First-principles data

MgCoAsCl in P3m1, #156 by SCAN => magnetic moment per atom 0.43 μ_B/atom
AgCrHfS4 in P2/m, #10, +0.8% uniaxial strain along [100] by HSE03 => magnetic moment per atom 0.43 μ_B/atom
Fe3GaP in Pm-3m by PBEsol => magnetic moment per atom 1.05 μ_B/atom
FeTiO3 in R3c, #161 by PBE => magnetic moment per atom 0.00 μ_B/atom
GdLaCo4Ni6 in Pmmm, #47 by PBE+U => magnetic moment per atom 0.05 μ_B/atom
Mn3NiSb3As5 in Pm, #6 by AM05 (remark: not the ground state) => magnetic moment per atom 0.18 μ_B/atom
MnZnTe2 in R-3m, #166 by r2SCAN => magnetic moment per atom 1.10 μ_B/atom
Mn3FeSi4 in R3, +1.5% shear strain between [1-100] and [11-20] by PBEsol => magnetic moment per atom 0.34 μ_B/atom
Sr2RuPbO6 in I4/m, #87, on the lattice of Sr2RuSnO6 by PBEsol => magnetic moment per atom 0.21 μ_B/atom
Mn4NiO5 in Amm2, #38 by PBE+U => magnetic moment per atom 0.30 μ_B/atom
BaNbMnAs2 in I-4m2, #119 by PBE => magnetic moment per atom 0.43 μ_B/atom
SrVF5 in C2/c by r2SCAN => magnetic moment per atom 0.00 μ_B/atom
Gd2Rh3Al9 in Cmcm, #63 by PBE+U => magnetic moment per atom 0.00 μ_B/atom
Sr2RuSnO6 in P4/mmm by PBEsol => magnetic moment per atom 0.06 μ_B/atom
LaNi4Au in P-6m2, on the lattice of LaNi4Cu by PBEsol => magnetic moment per atom 0.15 μ_B/atom
NiFe in Pm-3m, #221 by rSCAN => magnetic moment per atom 1.91 μ_B/atom [measured: NiFe (alloy, Fm-3m): saturation moment per atom = 1.64 μB (magnetic induction)]
MnTiN2 in P6_3/mmc, #194 by PBEsol (remark: not the ground state) => magnetic moment per atom 0.56 μ_B/atom
MoHfO4 in Cmmm, #65, at 8 GPa by HSE06 => magnetic moment per atom 0.33 μ_B/atom
Li2Fe3NbO8 in R-3m, #166 by PBE (remark: not the ground state) => magnetic moment per atom 1.00 μ_B/atom
L21 Co2CrSi by PBE => magnetic moment per atom 1.00 μ_B/atom
MnFe2PdNi8 in P4mm, #99, +1.5% uniaxial strain along [001] by PBEsol => magnetic moment per atom 1.21 μ_B/atom
hexagonal Gd2O3, -1.5% uniaxial strain along [1-100] by PBEsol => magnetic moment per atom 2.80 μ_B/atom
LaGdV2O8 in I-4m2, #119 by PBE => magnetic moment per atom 0.58 μ_B/atom
VNbS4 in P-6m2, #187 by LDA (remark: doubtful) => magnetic moment per atom 0.09 μ_B/atom